Measurements on Ca(OH)2 (P-3m1) find a volume of 10.97 Å³/atom (298 K, diffraction). We ran r²SCAN+rVV10 on Ca(OH)2 (space group Pmn21) and found that its volume is 10 Å³/atom.
We ran r²SCAN+U+rVV10 on CrAsO3 (space group P-31c, No. 163) and found that its volume is 13 Å³/atom.
We ran r2SCAN meta-GGA on NaPS3 (space group C222_1, No. 20) and found that its volume is 24 Å³/atom.
When Ti2Pb2C (space group P6_3/mmc, No. 194) is calculated with r2SCAN meta-GGA, the volume is 19 Å³/atom.
Experimentally, RuP4 (P-1) has a volume of 15.44 Å³/atom (diffraction). We ran r2SCAN meta-GGA on RuP4 (space group P2_1/c, No. 14) and found that its volume is 16 Å³/atom.
We ran r2SCAN meta-GGA on Pb2Bi4Sb2Te11 (space group R-3m) and found that its volume is 36 Å³/atom.
When K2Mn3S4 (space group C2/m, No. 12) is calculated with r²SCAN+rVV10, the volume is 23 Å³/atom.
We ran r2SCAN meta-GGA on NaZnSi3 (space group I4mm, No. 107) and found that its volume is 18 Å³/atom.
When VMoC2 (space group R-3m, No. 166) is calculated with r2SCAN meta-GGA, the volume is 10 Å³/atom.
We ran r²SCAN+rVV10 on In2Se2S (space group I4_1/amd, No. 141) and found that its volume is 27 Å³/atom.
When Ba2ThHfO6 (space group R-3) is calculated with r2SCAN meta-GGA, the volume is 16 Å³/atom.
When TiTa2Os5B2 (space group P4/mbm, No. 127) is calculated with DFT (PBE), the volume is 13 Å³/atom.
We ran PBE+U on FeCrO4 (space group I4_1md, No. 109) and found that its volume is 10 Å³/atom.
When HgGaI3Br (space group P-1, No. 2) is calculated with optB86b-vdW, the volume is 37 Å³/atom.
We ran r2SCAN meta-GGA on BaMn(SeO4)2 (space group P321) and found that its volume is 16 Å³/atom.
We ran r2SCAN meta-GGA on Pd3Sb (space group Cmcm, No. 63) and found that its volume is 16 Å³/atom.